Simulation summary

Zn4SeTe2S (space group #8), +1.6% axial strain along [001] at fixed cross-section / DFT-LDA / calculated minimum direct band gap: 0.585 eV
YFe2GeP (space group #107), uniaxial [110] strain of +1.2% / TPSS / electronic density of states near the Fermi level (within about 0.2 eV): 0.531 states/eV per atom
Cs5KSb2 (space group #187) / BEEF-vdW / mean atomic volume: 57.8 Å3/atom
Sn4SbAs2 (space group #42) / HSE06 hybrid DFT / electronic density of states near the Fermi level (within about 0.4 eV): 0.284 states/eV per atom
MnS (space group #136) / r²SCANh / calculated band gap Eg: 3.02 eV
Ba2SiO4 (space group P21/m), -1.2% biaxial strain in the (100) plane / HSE06 hybrid DFT / calculated band gap Eg: 6.10 eV
MoPt2 (space group #71), (010) plane strained biaxially by +1% / r2SCAN meta-GGA / first-shell Mo bond distance (max.): 2.829 Å / out-of-plane strain ε⊥ for the (010) orientation: -1.012 %
Mg2IrRhZn4 (space group #38) / PET-OMAD-S (machine-learned potential) / bulk modulus B: 86 GPa
LaNi2Si2N (space group P4/mmm) / r2SCAN meta-GGA (remark: doubtful: it includes the strain energy of another functional's geometry) / ΔEf: -0.46 eV/atom
Ga2SSe2 (space group #109), under 2 GPa pressure / DFT (PBEsol) / median energy of optical transitions: 5.407 eV
MnPt2Co3 (space group #12), uniaxial [010] strain of +1.5% / HSE06 hybrid DFT (remark: doubtful: the cell isn't fully relaxed) / calculated band gap Eg: 0.00 eV
Ba2HfZrF12 (space group #21), (100) plane strained biaxially by +0.5% / HSE06 hybrid DFT / mean atomic volume: 15.1 Å3/atom
Zr3Ti3Sn2Ge (space group P-62m) / DFT-LDA / electronic density of states near the Fermi level (within about 0.2 eV): 0.575 states/eV per atom
Ta5W2 (space group #12), (001) plane strained biaxially by -1% / r2SCAN meta-GGA / mean atomic volume: 17.2 Å3/atom
vacancy-ordered double perovskite Cs2HfBr6, in the unit cell of Cs2PoBr6 / r2SCAN meta-GGA / frequency of the lowest Γ-point optical mode (negative values denote imaginary frequencies): 25.48 cm⁻¹ / average ε∞: 3.001 / direction-averaged n(0): 1.732 / birefringence Δn (ne − no): 0.000
low cristobalite (SiO2) / r2SCAN meta-GGA / mean atomic volume: 14.4 Å3/atom; vs experimental value: volume = 14.40 Å³/atom (338 K, diffraction)
Ag9InSn2 (space group #187), (0001) plane strained biaxially by +1.5% / r2SCAN meta-GGA / mean atomic volume: 19.6 Å3/atom
Fe4Ir2GaSi (space group #115) / HSE06 hybrid DFT / electronic density of states near the Fermi level (within about 0.2 eV): 0.251 states/eV per atom / spin polarization near EF: 21.44 % / highest spin moment of any atom: 3.381 μ_B
NiCoAl2 (space group #123) / LDA+SOC / magnetization M: 0.04 μ_B/atom
CdGaSbS (space group R3m), +3% biaxial strain in the (11-20) plane / SevenNet-l3i5+D3(BJ) (machine-learned potential) / mean atomic volume: 27.6 Å3/atom
Bi4SiS4 (space group #9) / r2SCAN meta-GGA / mean atomic volume: 29.4 Å3/atom
2H-Si, (11-20) plane strained biaxially by -3.6% / SCC-DFTB (tight binding) / mean atomic volume: 19.4 Å3/atom; vs experimental value: unstrained Si (Fd-3m): volume = 20.02 Å³/atom (298 K, diffraction)
Ta5Nb2 (space group I4/mmm) / rSCAN / calculated band gap Eg: 0.00 eV
Au2CuIn (space group #225) / HSE06 hybrid DFT (remark: doubtful: it includes the strain energy of another functional's geometry) / ΔEf: -0.14 eV/atom